Simulation summary

PBEsol gives Co3Cu4 (space group R3m) a cell length a of 2.477 Å and a length of lattice vector c of 43.14 Å.

r2SCAN predicts that HfRh6Al5 (space group Cmmm) has a cell length a of 4.246 Å, a lattice constant b of 12.73 Å, a length of lattice vector c of 6.190 Å, a volumetric mass density of 9.236 g cm⁻³, a mean distance to the closest neighbouring atom of 2.590 Å and a shortest interatomic distance of 2.577 Å.

r2SCAN gives BeSnPAs (space group Cc) a cell length a of 7.793 Å, a lattice constant b of 7.793 Å and a length of lattice vector c of 6.755 Å.

HSE06 gives Pb4SnS5 (space group C2/m) a cell length a of 13.93 Å, a lattice constant b of 4.199 Å, a length of lattice vector c of 10.29 Å, a volumetric mass density of 7.025 g cm⁻³, a mean distance to the closest neighbouring atom of 2.948 Å and a conventional-cell β of 119.5 deg.

r2SCAN gives La2Cu6P3 (space group P-62m) a cell length a of 7.223 Å, a length of lattice vector c of 3.997 Å, a volumetric mass density of 6.915 g cm⁻³, a mean distance to the closest neighbouring atom of 2.475 Å and a shortest interatomic distance of 2.338 Å.

HSE06 gives okayamalite (Ca2B2SiO7) a cell length a of 7.096 Å and a length of lattice vector c of 4.817 Å. Experimentally, it has a = 7.125, c = 4.818 Å (diffraction).

r2SCAN gives MgHg4Se4Te (space group I-4m2) a cell length a of 4.418 Å, a length of lattice vector c of 30.79 Å, a volumetric mass density of 7.019 g cm⁻³, a mean distance to the closest neighbouring atom of 2.672 Å and an avg. distance from Se to its 4 NNs of 2.665 Å.

HSE06 gives B-Ta2O5 (space group C2/c) a cell length a of 12.82 Å, a lattice constant b of 4.874 Å, a length of lattice vector c of 5.539 Å, a volumetric mass density of 8.721 g cm⁻³, a mean distance to the closest neighbouring atom of 1.890 Å and a conventional-cell β of 103.5 deg. Experimentally, it has a = 12.785, b = 4.854, c = 5.528 Å (X-ray powder diffraction, on the paper's own axes). Experimentally, Ta2O5 (β, orthorhombic) has a density of 8.18 g/cm³.